DFT results

Compound; Symmetry; System; Method; Computed energy gap [eV]; experiment
Mg2Hg2S3Se(11-20) surface; R3m; t_film = 10.5 Å; PBE; 1.4; -
ThGe2; -; (001) film, about 10 Å thick, with Sc for the outermost Th; HSEsol; 0.0; -
KYS2(11-20) surface; R-3m; t_film = 10.1 Å; LDA; 1.9; KYS2 (R-3m): optical gap = 4.01 eV (at room temperature, from photoluminescence excitation spectra, on an Eu-doped single crystal)
t-barium tetrafluorostannate; -; -; HSE06@PBE; 4.4; -
Hf2N2O(101) surface; I4/mmm; t_film = 3.7 Å; HSE06@PBE; 4.0; -
AgBiS2 (silver bismuth sulfide); R-3m; (11-20) surface, t_film = 8.0 Å; HSE06@PBE; 1.5; bulk AgBiS2 (phase not stated): band gap = 0.9 eV (reflectivity)
SnGeO4; P-42_1m; -; HSE06; 2.8; -
In2SbAs(100) surface; P-4m2; t_film = 6.8 Å; optB88-vdW; 0.3; InAs0.50Sb0.50 (alloy, zinc blende, F-43m): band gap = 0.11 eV (film, 5 K, magneto-infrared transmission)
antifluorite lithium oxide(111) surface; -; t_film = 13.4 Å; vdW-DF-cx; 3.4; bulk Li2O (Fm-3m): optical gap = 6.6 eV (optical absorption)
InAlO3; R3c; -; HSE06@PBE; 3.8; -
Cu2GaBSe4(100) surface; I-4; t_film = 10.8 Å; LDA; 0.3; -
La3YO4I4; I4mm; -; PBE+D3(BJ); 3.3; -